{"compound": "filled skutterudite Ru4CeP12", "method": "optB86b-vdW", "calculated least direct gap [eV]": 0.18, "observed": "band gap 0.08 eV (filled skutterudite, NMR)"}
{"compound": "Cr2HgSe4", "space_group": "No. 227", "method": "MS2", "energy of formation [eV/atom]": -0.6}
{"compound": "CuCa2O3", "space_group": "No. 71", "method": "vdW-DF-cx", "isotropic shear modulus [GPa]": 68.9, "isotropic Young's modulus [GPa]": 174, "isotropic Poisson's ratio": 0.261, "elastic constant C11 [GPa]": 186, "elastic constant C12 [GPa]": 35.9, "elastic constant C13 [GPa]": 48.4}
{"compound": "Cr7C3", "space_group": "Pnma", "method": "r2SCAN", "lattice constant a [Å]": 4.500, "lattice constant b [Å]": 6.944, "lattice constant c [Å]": 11.962, "observed": "a = 4.526, b = 7.01, c = 12.142 Å (diffraction, on the paper's own axes)"}
{"compound": "rhombohedral perovskite AlPrO3", "method": "r²SCAN, Reuss's bound at 300 K", "bulk modulus [GPa]": 197}
{"compound": "spinel Cr2ZnO4", "method": "r²SCAN+U, Reuss's bound at 300 K", "bulk modulus [GPa]": 192, "observed": "bulk modulus 183.1 GPa (spinel)"}
{"compound": "YbNaS2", "space_group": "No. 166", "method": "optB88-vdW", "volume [Å³/atom]": 22, "observed": "volume 21.68 Å³/atom (293 K, diffraction)"}
{"compound": "rock-salt UN", "method": "PBE0", "energy of formation [eV/atom]": -1.7, "observed": "formation enthalpy -1.5365 eV/atom (298.15 K)"}
{"compound": "Cr2O3", "space_group": "R-3c", "method": "r²SCAN+D3", "lattice constant a [Å]": 4.931, "lattice constant c [Å]": 13.612, "observed": "a = 4.959, c = 13.593 Å (powder XRD)"}
{"compound": "rutile CrO2", "space_group": "No. 136", "method": "HSE06+D3", "energy of formation [eV/atom]": -1.9, "observed": "formation enthalpy -590 kJ/mol (298 K)"}
{"compound": "FeBaF4", "space_group": "No. 36", "method": "r²SCAN+rVV10", "lattice constant a [Å]": 4.300, "lattice constant b [Å]": 14.683, "lattice constant c [Å]": 5.621, "observed": "a = 4.24 Å (on the paper's own axes)"}
{"compound": "spinel Cr2CdO4", "method": "LDA", "remark": "in its own antiferromagnetic order", "net moment [μB/atom]": 0.0}
{"compound": "olivine ZnTm2S4", "system": "r2SCAN-optimized structure", "method": "G0W0 and the Wannier-Mott model, for the lowest exciton, which may be dark or indirect", "remark": "with the binding by the Wannier–Mott model; 4f levels left out", "calculated optical gap [eV]": 3.94, "observed": "band gap 3.6 eV (olivine type)"}
{"compound": "Cr2GeC MAX phase", "method": "r2SCAN", "energy of formation [eV/atom]": 0.0}
{"compound": "KTP-type RbTiO5As", "method": "PBEsol", "electronic permittivity": 3.89}
{"compound": "Hg3AsS4Cl", "space_group": "No. 186", "method": "HSEsol", "calculated band gap [eV]": 2.3, "observed": "band gap 2.41 eV (optical absorption)"}
{"compound": "chalcopyrite CuTlSe2", "method": "vdW-DF3-opt2", "lattice constant a [Å]": 5.908, "lattice constant c [Å]": 11.906, "observed": "a = 5.832, c = 11.63 Å (chalcopyrite)"}
{"compound": "rock-salt RbI", "space_group": "No. 225", "method": "revPBE+D3", "electronic permittivity": 2.72, "observed": "electronic permittivity 2.7 (rock salt)"}
{"compound": "fcc Pd", "method": "rev-vdW-DF2", "elastic constant C33 [GPa]": 215, "elastic constant C44 [GPa]": 71.2, "elastic constant C66 [GPa]": 71.2, "observed": "C44 71.7 GPa (at room temperature, on a single crystal)"}
{"compound": "B2 HfCo", "space_group": "Pm-3m", "method": "PBE0", "volume [Å³/atom]": 16, "observed": "volume 15.84 Å³/atom (diffraction)"}
{"compound": "Co3V", "space_group": "No. 194", "method": "r²SCAN+D4", "spin moment of V [μB]": 1.17, "spin moment of Co [μB]": 1.19}
{"compound": "type-I clathrate K4Si23", "method": "r²SCANh", "Debye temperature [K]": 594, "observed": "Debye temperature 577 K (type-I clathrate)"}
{"compound": "CdSb", "space_group": "Pbca", "method": "BEEF-vdW", "calculated band gap [eV]": 0.0, "observed": "band gap 0.48 eV (orthorhombic)"}
{"compound": "fluorite-type LuH2", "method": "r²SCAN+rVV10", "energy of formation [eV/atom]": -0.8, "observed": "formation enthalpy -49.5 kcal/mol (from dissociation pressures)"}